Computed values

ScAlN$_2$ (space group P$\bar{4}$m2) (+1% biaxial strain parallel to (001)) was studied in DFT (PBEsol) (remark: without LO-TO splitting), where its maximum zone-center phonon frequency (no LO-TO splitting) equals 640 1/cm.
Zr$_2$VFe$_3$ (space group R$\bar{3}$m) was studied in DFT (PBEsol) (remark: without LO-TO splitting), where its maximum zone-center phonon frequency (no LO-TO splitting) equals 328 1/cm.
Nb$_4$Pt (space group Fmmm) was studied in DFT (r2SCAN) (remark: without LO-TO splitting), where its maximum zone-center phonon frequency (no LO-TO splitting) equals 208 1/cm.
ScCd$_3$AlO$_6$ (space group R3m) was studied in DFT (r2SCAN) (remark: without LO-TO splitting), where its maximum zone-center phonon frequency (no LO-TO splitting) equals 718 1/cm.
SrMg2ZnGa (space group I4mm) was studied in DFT (PBEsol) (remark: without LO-TO splitting), where its maximum zone-center phonon frequency (no LO-TO splitting) equals 244 1/cm.
Within DFT (r2SCAN), ZrAuCuAl (space group F-43m) (on the lattice of ZrNiCuAl) (remark: without LO-TO splitting) is found to have a maximum zone-center phonon frequency (no LO-TO splitting) of 302 1/cm.
Within rVV10, Al2S3 (space group C2/m) (on the lattice of Ga2S3) (remark: without LO-TO splitting) is found to have a maximum zone-center phonon frequency (no LO-TO splitting) of 513 1/cm.
Within rev-vdW-DF2, SbNO (space group Cc) (+0.5% biaxial strain parallel to (001)) (remark: doubtful: it relaxed to a cell whose proportions differ from the given one's by over 8%; without LO-TO splitting) is found to have a maximum zone-center phonon frequency (no LO-TO splitting) of 736 1/cm.
NaAsTe$_2$ (space group R3m) was studied in PET-MAD-S 1.6+D3(BJ) (machine-learned potential) (remark: without LO-TO splitting), where its maximum zone-center phonon frequency (no LO-TO splitting) equals 214 1/cm.
anti-NiAs-type niobium nitride ([0001] axis strained uniaxially by -0.8%) was studied in DFT-LDA (remark: without LO-TO splitting), where its maximum zone-center phonon frequency (no LO-TO splitting) equals 686 1/cm.
Within DFT (PBEsol), MgCd$_5$S$_6$ (space group Cm) (-1.2% biaxial strain parallel to (010)) (remark: without LO-TO splitting) is found to have a maximum zone-center phonon frequency (no LO-TO splitting) of 342 1/cm.
Ti$_2$TaN$_3$ (space group I4/mmm) was studied in DFT (r2SCAN) (remark: without LO-TO splitting), where its maximum zone-center phonon frequency (no LO-TO splitting) equals 610 1/cm.
Within hybrid DFT (HSE06), LuInSe$_2$ (space group R3m) (-1% biaxial strain parallel to (0001)) (remark: without LO-TO splitting) is found to have a maximum zone-center phonon frequency (no LO-TO splitting) of 169 1/cm.
CsRbK4Te2H2 (space group I4/mmm) (-4.5% uniaxial strain along [110], other dimensions held) was studied in DFT (PBEsol) (remark: without LO-TO splitting), where its maximum zone-center phonon frequency (no LO-TO splitting) equals 853 1/cm.
Within hybrid DFT (HSE06), Au$_2$AgAl (space group P4/mmm) (remark: without LO-TO splitting) is found to have a maximum zone-center phonon frequency (no LO-TO splitting) of 240 1/cm.
Within Stillinger-Weber (force field), Cd3Zn4Se7 (space group R3m) (-1% biaxial strain in the (0001) plane) (remark: without LO-TO splitting) is found to have a maximum zone-center phonon frequency (no LO-TO splitting) of 327 1/cm.
Sr$_6$SiGeO$_2$ (space group Imm2) (at 2 GPa) was studied in DFT (r2SCAN) (remark: without LO-TO splitting), where its maximum zone-center phonon frequency (no LO-TO splitting) equals 372 1/cm.
As measured, unstrained HgS (P3121) has a highest zone-centre phonon of 342 cm⁻¹ (Raman and infrared spectroscopy). Within PET-MAD-S 1.6+D3(BJ) (machine-learned potential), cinnabar (HgS) (space group P3221) (-1.6% biaxial strain in the (11-20) plane) (remark: without LO-TO splitting) is found to have a maximum zone-center phonon frequency (no LO-TO splitting) of 339 1/cm.
Within rVV10, TiSTe (space group P6$_3$mc) (remark: without LO-TO splitting) is found to have a maximum zone-center phonon frequency (no LO-TO splitting) of 332 1/cm.
Within hybrid DFT (HSE06), Hf$_2$CrN$_3$ (space group Immm) (remark: without LO-TO splitting) is found to have a maximum zone-center phonon frequency (no LO-TO splitting) of 663 1/cm.
Within DFT (PBEsol), Hf$_2$InO (space group R3m) (remark: without LO-TO splitting) is found to have a maximum zone-center phonon frequency (no LO-TO splitting) of 442 1/cm.
Within DFT (PBEsol), MgZn$_3$Zr$_4$Rh$_4$ (space group I4mm) ([001] axis strained uniaxially by -2.4%) (remark: without LO-TO splitting) is found to have a maximum zone-center phonon frequency (no LO-TO splitting) of 331 1/cm.
Within DFT (PBEsol), In$_2$Ge$_2$Te$_7$ (space group Fd$\bar{3}$m) (remark: without LO-TO splitting) is found to have a maximum zone-center phonon frequency (no LO-TO splitting) of 159 1/cm.
K$_2$Ag$_2$SeTe (space group P$\bar{6}$m2) was studied in DFT (PBEsol) (remark: without LO-TO splitting), where its maximum zone-center phonon frequency (no LO-TO splitting) equals 170 1/cm.
Within DFT (PBEsol), Ti2TaNbC4 (space group P4mm) (remark: without LO-TO splitting) is found to have a maximum zone-center phonon frequency (no LO-TO splitting) of 668 1/cm.
Ru$_4$Zn$_3$NiP$_4$ (space group P$\bar{4}$3m) was studied in SevenNet-0 (machine-learned potential) (remark: without LO-TO splitting), where its maximum zone-center phonon frequency (no LO-TO splitting) equals 343 1/cm.
Within MACE-MPA-0 (machine-learned potential), HgInNO (space group Pmc2$_1$) (remark: without LO-TO splitting) is found to have a maximum zone-center phonon frequency (no LO-TO splitting) of 510 1/cm.
rhodium monoarsenide (space group P6$_3$/mmc) (cell parameters taken from RhSb) was studied in HISS (remark: without LO-TO splitting), where its maximum zone-center phonon frequency (no LO-TO splitting) equals 189 1/cm.
SrIn5 (space group P6/mmm) was studied in hybrid DFT (HSE06) (remark: without LO-TO splitting), where its maximum zone-center phonon frequency (no LO-TO splitting) equals 128 1/cm.
Experimentally, unstrained SnO2 (rutile, P42/mnm) has a highest zone-centre phonon of 777 cm⁻¹ (single crystal, B2g mode). tetragonal rutile tin dioxide (+2% biaxial strain parallel to (100)) was studied in DFT-LDA (remark: without LO-TO splitting), where its maximum zone-center phonon frequency (no LO-TO splitting) equals 735 1/cm.
Within MACE-MPA-0 (machine-learned potential), MgRhZn (space group Imma) (remark: without LO-TO splitting) is found to have a maximum zone-center phonon frequency (no LO-TO splitting) of 294 1/cm.
Zr$_3$TaN$_4$ (space group Pmm2) was studied in PET-OMat-S (machine-learned potential) (remark: without LO-TO splitting), where its maximum zone-center phonon frequency (no LO-TO splitting) equals 628 1/cm.